- InAl2N3 (P3m1): PBEsol Hill-averaged shear modulus G_H 84.97 GPa, aggregate Young's modulus Y (VRH) 219.2 GPa, c11 307.6 GPa, c12 107.9 GPa, c13 88.65 GPa
- Nb3W (Fm-3m, no. 225): PET-OMAD-S (machine-learned potential) Hill-averaged shear modulus G_H 34.47 GPa, aggregate Young's modulus Y (VRH) 97.08 GPa, highest Gamma-point phonon wavenumber of the calculated cell 230.0 1/cm, mixing enthalpy (reference states: Nb and W, both in space group Im-3m) -10.14 meV/atom, Poisson's ratio from the Hill-averaged bulk and shear moduli 0.408, longitudinal acoustic velocity (polycrystalline average) 4.438 km/s
- chernovite-(Y) (YAsO4): PBEsol Hill-averaged shear modulus G_H 56.64 GPa, aggregate Young's modulus Y (VRH) 149.3 GPa, c11 240.3 GPa, c12 43.40 GPa, c13 93.35 GPa
- WP (I41md, no. 109): PET-OMAD-S (machine-learned potential) Hill-averaged shear modulus G_H 97.81 GPa, aggregate Young's modulus Y (VRH) 259.2 GPa, c11 367.3 GPa, c12 222.8 GPa, c13 187.6 GPa, c33 310.9 GPa
- ZnTe (F-43m, no. 216): LDA Hill-averaged shear modulus G_H 26.08 GPa, aggregate Young's modulus Y (VRH) 67.92 GPa, c11 79.62 GPa, c12 45.94 GPa, c44 34.97 GPa; vs experimental value: shear modulus 23.5 GPa, Young's modulus 61.1 GPa, C11 71.5 GPa (cubic, single crystal, 298 K), C12 40.7 GPa (cubic), C44 31.15 GPa (cubic, single crystal, 298 K)
- rutile GeO2 (P42/mnm): PET-OMAD-S (machine-learned potential) Hill-averaged shear modulus G_H 130.3 GPa, aggregate Young's modulus Y (VRH) 328.4 GPa, c11 285.4 GPa, c12 177.1 GPa, c13 164.7 GPa, c33 528.9 GPa; vs experimental value: shear modulus 150 GPa (tetragonal, isotropic average), Young's modulus 378 GPa (tetragonal), C11 337.2 GPa (rutile structure, 298 K), C12 188.2 GPa (single crystal, ultrasonics), C13 187.4 GPa (rutile structure, 298 K), C33 599.4 GPa (rutile structure, 298 K)
- Al2PAs (P3m1, no. 156), +2.4% isotropic strain within the (0001) plane: PBEsol Hill-averaged shear modulus G_H 40.46 GPa, aggregate Young's modulus Y (VRH) 101.2 GPa, c11 124.5 GPa, c12 42.90 GPa, c13 32.60 GPa
- antifluorite Li2S (Fm-3m), at 20 GPa: PBE Hill-averaged shear modulus G_H 44.91 GPa, aggregate Young's modulus Y (VRH) 118.6 GPa, c11 159.0 GPa, c12 85.13 GPa, c44 51.20 GPa
- LaGeSi (P63/mmc, no. 194): PET-OMAD-S (machine-learned potential) Hill-averaged shear modulus G_H 30.26 GPa, aggregate Young's modulus Y (VRH) 79.74 GPa, c11 105.8 GPa, c12 72.06 GPa, c13 46.44 GPa, c33 115.9 GPa
- Y2InN3 (P-3m1, no. 164): optB88-vdW Hill-averaged shear modulus G_H 87.62 GPa, aggregate Young's modulus Y (VRH) 221.5 GPa, c11 303.8 GPa, c12 93.91 GPa, c13 79.67 GPa
- cubic BaCl2 (Fm-3m, no. 225): LDA Hill-averaged shear modulus G_H 13.91 GPa, aggregate Young's modulus Y (VRH) 37.30 GPa, c11 62.33 GPa, c12 27.29 GPa, c44 11.92 GPa, highest Gamma-point phonon wavenumber of the calculated cell 197.6 1/cm
- 1T-SnS2, +0.5% isotropic strain within the (0001) plane: PBE+D3(BJ) Hill-averaged shear modulus G_H 23.21 GPa, aggregate Young's modulus Y (VRH) 57.21 GPa, c11 122.8 GPa, c12 31.70 GPa, c13 14.41 GPa
- Hg2SeS (P-4m2, no. 115): PBEsol Hill-averaged shear modulus G_H 14.50 GPa, aggregate Young's modulus Y (VRH) 40.01 GPa, highest Gamma-point phonon wavenumber of the calculated cell 254.1 1/cm, excess enthalpy over a mechanical mixture of F-43m HgS and F-43m HgSe 5.022 meV/atom, Poisson's ratio from the Hill-averaged bulk and shear moduli 0.380, longitudinal acoustic velocity (polycrystalline average) 3.094 km/s
- zinc-blende InP (F-43m, no. 216), +1.5% isotropic strain within the (111) plane: PBEsol Hill-averaged shear modulus G_H 31.85 GPa, aggregate Young's modulus Y (VRH) 81.21 GPa, E_strained − E_unstrained 4.817 meV/atom, mean in-plane normal stress in the tension-positive convention 1.983 GPa, Poisson's ratio from the Hill-averaged bulk and shear moduli 0.275; vs experimental value: unstrained InP (F-43m): shear modulus 34 GPa, Poisson's ratio 0.36; unstrained InP (zincblende, F-43m): Young's modulus 93.8 GPa (isotropic polycrystal average)
- fergusonite LaNbO4 (C2/c, no. 15), under an applied pressure of 12 GPa: PBEsol Hill-averaged shear modulus G_H 69.95 GPa, aggregate Young's modulus Y (VRH) 186.6 GPa, Poisson's ratio from the Hill-averaged bulk and shear moduli 0.334, longitudinal acoustic velocity (polycrystalline average) 6.554 km/s, v_t (polycrystal) 3.274 km/s
- half-Heusler ScNiSb: PET-OMAD-S (machine-learned potential) Hill-averaged shear modulus G_H 62.88 GPa, aggregate Young's modulus Y (VRH) 158.0 GPa, c11 197.0 GPa, c12 63.72 GPa, c44 60.48 GPa, Poisson's ratio from the Hill-averaged bulk and shear moduli 0.257